First-principles data

Crystal	Space group	Case	Functional	Remark	Result	measured
AsOSc<sub>2</sub>	R-3m	-	DFT-PBEsol	-	directionally averaged resistivity–mean free path product 14.34 10⁻¹⁶ Ω m²; in-plane ρλ product 13.61 10⁻¹⁶ Ω m²; out-of-plane (c-axis) ρλ product 16.05 10⁻¹⁶ Ω m²; Poisson's ratio (Hill) 0.269; longitudinal wave velocity of the polycrystalline aggregate 6.515 km s⁻¹; transverse sound velocity v<sub>t</sub> of the polycrystalline aggregate 3.663 km s⁻¹	-
In4BSb5	Imm2	-	DFT-r2SCAN	-	mass per unit volume 5.735 g/cc; average nearest-neighbour interatomic distance 2.621 angstrom; lattice parameter a 4.425 angstrom; length of lattice vector b 22.32 angstrom; c-axis lattice parameter 6.327 angstrom; mean bond length between the In site and its 4 nearest neighbours 2.821 angstrom	-
Cu2SiO4	I-42d	+1.6% biaxial strain in the (001) plane, other dimensions held	DFT-HSE06	-	net magnetic moment μ 0.29 μ_B/atom	-
BiIn<sub>4</sub>Sb<sub>3</sub>	I4mm	2 GPa	sX-LDA	-	calculated bandgap energy 0.00 eV	-
AlIn<sub>2</sub>Ti<sub>3</sub>	P4/mmm	in the unit cell of Sc<sub>3</sub>In<sub>2</sub>Al	DFT-r2SCAN	doubtful	free-carrier plasma energy in the c direction 1.874 eV	-
MgNbPt<sub>2</sub>	P4/mmm	-	PET-OMat-S (machine-learned potential)	-	modulus of rigidity (Hill average) 85.14 GPa; polycrystalline Young's modulus (Hill) 216.5 GPa; elastic tensor component C<sub>11</sub> 290.4 GPa; elastic tensor component C<sub>12</sub> 70.07 GPa; elastic tensor component C<sub>13</sub> 118.7 GPa; elastic tensor component C<sub>33</sub> 226.1 GPa	-
Ba<sub>3</sub>InO	Pm-3m	-	DFT-PBEsol	-	V/N 31.8 Å³ per atom	-
As<sub>2</sub>LaRu	R-3m	-	DFT (LDA)	-	near-Fermi-level density of states (DOS, window half-width ≈ 0.2 eV) 0.580 states/eV per atom; mean Fermi velocity ⟨v<sub>F</sub>⟩ 4.116 10⁵ m/s	-
HP-clinoenstatite magnesium metasilicate	-	4 GPa	rigid-ion Morse (force field)	-	V/N 10.1 Å³ per atom	MgSiO3 (Pbca) at ambient pressure: volume = 10.42 Å³/atom (diffraction)
C<sub>3</sub>GeNb<sub>3</sub>Sn	Pmm2	+1.5% isotropic strain within the (001) plane	r2SCAN+rVV10	-	V/N 17.0 Å³ per atom	-
SrAl2SiSn	P3m1	-	DFT-r2SCAN	-	calculated bandgap energy 0.00 eV	-
Cu<sub>2</sub>GaO<sub>4</sub>Sc	P-3m1	+0.75% isotropic strain within the (0001) plane	DFT-PBEsol	without LO-TO splitting	highest optical phonon frequency at Γ 743 1/cm	-
Sr2Ca2MgCdAs2Sb2	Cm	-	DFT-HSE06	-	mass per unit volume 4.398 g/cc; average nearest-neighbour interatomic distance 2.875 angstrom; lattice parameter a 17.19 angstrom; length of lattice vector b 4.510 angstrom; c-axis lattice parameter 7.651 angstrom; conventional unit cell angle β 90.12 degrees	-
Ba3S2Te	P-3m1	on the lattice of Pb3S2Te	r2SCANh	-	calculated minimum direct energy gap 1.969 eV	-
Cu<sub>8</sub>Ni	I4/mmm	-	PET-OMat-S (machine-learned potential)	-	V/N 11.6 Å³ per atom	-
Hg<sub>3</sub>Pb<sub>3</sub>S<sub>4</sub>Se<sub>2</sub>	P3m1	-	DFT-HSE06	-	m<sub>e</sub>* 0.19 mₑ	-
BeS<sub>3</sub>Zn<sub>2</sub>	P3m1	1 GPa	DFT-r2SCAN	-	ε<sub>s</sub> 8.1	-
2H-SiC	P63mc	-	PET-MAD-S 1.6 (machine-learned potential)	-	κ<sub>l</sub>,avg (300 K) 436.8 W m-1 K-1; basal-plane (⊥ c) lattice thermal conductivity at T = 300 K 455.1 W m-1 K-1; phonon thermal conductivity along the c-axis at 300 K 400.2 W m-1 K-1; κ<sub>l</sub>,avg (300 K, no isotope scattering) 480.8 W m-1 K-1	SiC (6H, P63mc): thermal conductivity = 4.9 W/(cm K) (293 K, doping 1e17 cm-3), thermal conductivity = 273 W/(m K) (single crystal, along c, 300 K, semi-insulating); SiC (hexagonal α, P63mc): thermal conductivity = 490 W/(m K) (single crystal, in the basal plane, 298 K)
MnAu2	Immm	-	DFT-PBEsol	-	near-Fermi-level density of states (DOS, window half-width ≈ 0.2 eV) 0.312 states/eV per atom; mean Fermi velocity ⟨v<sub>F</sub>⟩ 8.073 10⁵ m/s; spin polarization around the Fermi energy -0.34 %; largest single-site spin moment (m<sub>max</sub>) 3.866 μB	MnAu2 (I4/mmm): ordered moment = 3.6 μB (powder, for Mn, 0 K, neutron diffraction)
Cu<sub>2</sub>NiP<sub>4</sub>PtSr<sub>4</sub>	Imm2	-1% isotropic strain within the (001) plane	DFT-PBEsol	-	near-Fermi-level density of states (DOS, window half-width ≈ 0.4 eV) 0.336 states/eV per atom; E(ε) − E(0) 2.010 meV per atom; mean in-plane stress (negative in compression) -1.521 GPa	-
cadmium(II) oxide	Fm-3m	+2.4% isotropic strain within the (001) plane	DFT-HSE06	-	E(ε) − E(0) 8.218 meV per atom; mean in-plane stress (negative in compression) 3.946 GPa	-
MgAlAsO	Pca21	-	DFT-PBEsol	doubtful	orientationally averaged electronic relative permittivity ε<sub>r</sub>,∞ 7.630; polarization-averaged long-wavelength refractive index 2.762	-
LaLuSe3	Pnma	-	DFT-HSE06	-	calculated bandgap energy 2.74 eV	-
Cu<sub>2</sub>FePd	P4mm	-	PET-OMat-S (machine-learned potential)	-	modulus of rigidity (Hill average) 57.07 GPa; polycrystalline Young's modulus (Hill) 151.2 GPa; elastic tensor component C<sub>11</sub> 231.4 GPa; elastic tensor component C<sub>12</sub> 78.10 GPa; elastic tensor component C<sub>13</sub> 127.2 GPa; elastic tensor component C<sub>33</sub> 170.2 GPa	-
CuNiSiSr	R3m	in the unit cell of SrNiCuGa	DFT-PBEsol	-	phonon-limited basal-plane resistivity at 300 K 11.42 μΩ-cm; phonon contribution to the c-axis resistivity at 300 K 125.1 μΩ-cm; EPC constant λ 0.334; electron mean free path λ (300 K) 8.195 nm	-
ordered AgGa<sub>0.5</sub>Al<sub>0.5</sub>O<sub>2</sub>	I-4	-	DFT (LDA)	-	V/N 12.5 Å³ per atom	-
GeTiW	I4mm	-	DFT-r2SCAN	-	near-Fermi-level density of states (DOS, window half-width ≈ 0.2 eV) 0.399 states/eV per atom; mean Fermi velocity ⟨v<sub>F</sub>⟩ 3.459 10⁵ m/s; free-carrier plasma energy averaged over all directions 3.181 eV; Drude plasma frequency for light polarized in the basal plane 2.916 eV; free-carrier plasma energy in the c direction 3.653 eV; directionally averaged resistivity–mean free path product 19.68 10⁻¹⁶ Ω m²	-
Ca5MgLa4	P2/m	-	PET-MAD-S 1.6 (machine-learned potential)	-	V/N 37.8 Å³ per atom	-
ordered CsMgP<sub>0.5</sub>As<sub>0.5</sub>	P4mm	-	SCAN	-	calculated minimum direct energy gap 1.629 eV	-
Cd<sub>2</sub>Rb<sub>2</sub>S<sub>4</sub>Sr	C2/m	+1% isotropic strain within the (001) plane	r2SCAN+D3(BJ)	-	calculated minimum direct energy gap 2.136 eV	-
silver tetrachloroaurate	C2/c	-1% isotropic strain within the (001) plane	HSE06+D3(BJ)	without LO-TO splitting	highest optical phonon frequency at Γ 367 1/cm	-
AuV<sub>6</sub>Zn	Pm-3	-	DFT-HSE06	doubtful	formation energy per atom -0.05 eV/atom	-